Simulation summary

PBE gives monoclinic LiBiBr4 (space group No. 12) (remark: doubtful) a hole mass (harmonic mean over directions) of 1.149 m_e. PBE gives orthorhombic Ta3N5 (space group No. 63) (-3.6% biaxial strain in the (001) plane) a volume of 12.5 Å³/atom. When unstrained Ta3N5 (Cmcm) is measured, the volume is 12.73 Å³/atom (diffraction). revPBE gives trigonal Pb6S5Se (space group No. 164) (+4.5% biaxial strain in the (0001) plane) a computed smallest direct gap of 0.604 eV. PBE+D3(BJ) predicts that ReWS2Se2 (space group P-6m2) (-1% uniaxial strain along [1-100]) has a volume of 18.0 Å³/atom. PBEsol gives cubic Pt3Zn (space group No. 221) (on the lattice of Pt3Sn) a mean distance to the nearest neighbour of 2.833 Å and a mean distance from the Zn site to its 12 nearest neighbours of 2.833 Å. GFN1-xTB (tight binding) predicts that gamma-CuI (space group F-43m) has a volume of 29.7 Å³/atom. When it is measured, the volume is 29.08 Å³/atom (diffraction). revPBE+U predicts that trigonal Hg2STe (space group No. 156) (remark: without LO-TO splitting) has a highest zone-center phonon of 210 cm-1. PBEsol predicts that α-Mg3Sb2 (on the lattice of Mg3Bi2) has a shear modulus (Hill average) of 12.30 GPa, a Young's modulus (Hill average) of 32.92 GPa, an elastic constant C11 of 61.86 GPa, an elastic constant C12 of 28.90 GPa, an elastic constant C13 of 14.98 GPa and an elastic constant C33 of 65.26 GPa. Measurements on unstrained Mg3Sb2 (P-3m1) find a shear modulus of 15.7 GPa (resonant ultrasound spectroscopy) and a Young's modulus of 41 GPa (approximate value). PET-OMAD-S (machine-learned potential) predicts that rhombohedral Sc4In3N7 (space group No. 166) (R-3m order with 14% unlike pairs) has a bulk modulus of 191 GPa. vdW-DF-C09 predicts that MnTe (space group P63/mmc) (remark: not the ground state) has a magnetic moment of 1.96 μB/atom. PBEsol predicts that CsRbPb2Br6 (space group P4/mmm) has a formation energy of -1.37 eV/atom. LDA gives monoclinic NbMo3Se2Te6 (space group No. 8) a computed band gap of 0.00 eV. PBEsol predicts that TiSiC2 (space group P63mc) has an elastic constant C13 of 128.9 GPa, an elastic constant C33 of 246.0 GPa, an elastic constant C44 of 53.94 GPa, a Poisson's ratio (Hill average) of 0.320, a longitudinal speed of sound in a polycrystal of 8.953 km/s and a transverse speed of sound in a polycrystal of 4.603 km/s. rev-vdW-DF2 predicts that a two-dimensional crystal of GeSb2S4 (+0.5% biaxial strain in its plane) has an energy relative to the unstrained cell of 0.292 meV/atom and a mean in-plane stress, positive in tension of 0.618 N/m. HSE06@PBE gives hexagonal ZnS a computed smallest direct gap of 3.457 eV. Experimentally, it has a band gap of 3.91 eV (2H, 2 K, gap at Gamma). mBJ predicts that Ni4TiSnO8 (space group F-43m) (remark: not the ground state) has a magnetic moment of 0.57 μB/atom.